orthorhombic zinc silicon nitride (Pna2₁) / PBEsol / calculated band gap: 3.39 eV
zincblende magnesium telluride / rSCAN / calculated band gap: 2.92 eV [experiment: band gap = 3.5 eV (quoted in the Experimental column of Table 1)]